Computed values

r2SCAN+U run on Li7V2F11 (C2/m) finished: E_f = -3.08 eV/atom
r2SCAN meta-GGA run on NaTiF4 (Pbcn) finished: mean atomic volume = 13.1 Å³ per atom [observed: volume = 13.21 Å³/atom (diffraction)]
r2SCAN meta-GGA run on Be2AlB2 (I4/mmm) finished: volumetric mass density = 2.70 g cm⁻³, formation energy with respect to competing phases = 46 meV/atom, cohesive energy per atom = 4.73 eV/atom, density of states at the Fermi energy = 0.13 per eV per atom
r2SCAN+rVV10 run on RbCoCl3 (Pm-3m) finished: mean atomic volume = 23.0 Å³ per atom
HSE06 hybrid DFT run on Na2TeO4 (Imma) finished: mean atomic volume = 13.2 Å³ per atom [observed: Na2TeO4 (Pbcn): volume = 13.22 Å³/atom (diffraction)]
r2SCAN meta-GGA run on UAlSi (P6/mmm) finished: volumetric mass density = 7.95 g cm⁻³, formation energy with respect to competing phases = 80 meV/atom, cohesive energy per atom = 4.85 eV/atom, density of states at the Fermi energy = 0.54 per eV per atom
r2SCAN+D4 run on PtTeCl (P21/c) finished: E_f = -0.50 eV/atom
r2SCAN+rVV10 run on RbBeAs (C2/m) finished: mean atomic volume = 26.0 Å³ per atom
r2SCAN meta-GGA run on Ti3O (I4/mmm) finished: volumetric mass density = 4.90 g cm⁻³, formation energy with respect to competing phases = 109 meV/atom, cohesive energy per atom = 5.65 eV/atom, density of states at the Fermi energy = 0.48 per eV per atom
r2SCAN meta-GGA run on LaLuPt2 (Cmcm) finished: E_f = -1.29 eV/atom
r2SCAN meta-GGA run on LiZn4N3 (Cm) finished: volumetric mass density = 5.87 g cm⁻³, formation energy with respect to competing phases = 33 meV/atom, cohesive energy per atom = 2.86 eV/atom, density of states at the Fermi energy = 0.00 per eV per atom
r2SCAN+U run on VSbO4 (Cmcm) finished: volumetric mass density = 4.32 g cm⁻³, formation energy with respect to competing phases = 217 meV/atom [observed: VSbO4 (P42/mnm): density = 5980 kg/m³]
r2SCAN+U+rVV10 run on epsilon-FeO(OH) (Pmn21) finished: total magnetic moment per atom = 0.00 μB/atom
GGA-PBE run on CaYSc2O5 (Cmcm) finished: volumetric mass density = 4.39 g cm⁻³, formation energy with respect to competing phases = 78 meV/atom, cohesive energy per atom = 6.54 eV/atom, density of states at the Fermi energy = 0.29 per eV per atom
derived from G₀W₀@HSE06 run on RbMnO4 (I41/a), start: HSE06 finished: G₀W₀ quasiparticle gap opening relative to HSE06 = 1.96 eV
HSEsol run on CaCd2P2 (P-3m1) finished: mean atomic volume = 21.8 Å³ per atom [observed: volume = 22.28 Å³/atom (diffraction)]
GGA-PBE run on MnIr3Si (P4/nmm) finished: largest atomic magnetic moment = 2.46 Bohr magnetons, spontaneous magnetization = 0.00 T, absolute DOS spin polarization at EF = 0.0 %, energy of the lowest non-ferromagnetic order relative to the ferromagnetic state = -232 meV per magnetic atom
r2SCAN meta-GGA run on HfMn2Pt3Sb3 (Imm2) finished: mean atomic volume = 20.8 Å³ per atom
r2SCAN meta-GGA run on LiBeBO3 (Cc) finished: volumetric mass density = 2.94 g cm⁻³, cohesive energy per atom = 5.99 eV/atom
HSEsol run on Cs3Sn3SiCl13 (R3) finished: calculated band gap Eg = 4.48 eV
GGA-PBE run on Ba2Au2O5 (P42/m) finished: mean atomic volume = 17.9 Å³ per atom
r2SCAN+U run on CoIn2VO6 (Pc) finished: mean atomic volume = 10.9 Å³ per atom
GGA-PBE run on Eu2VI4Br2 (C2/m) finished: largest atomic magnetic moment = 6.85 Bohr magnetons, spontaneous magnetization = 0.51 T, energy of the lowest non-ferromagnetic order relative to the ferromagnetic state = 0.0 meV per magnetic atom
r2SCAN meta-GGA run on Pr4Cu2O7 (C2/m) finished: E_f = -2.86 eV/atom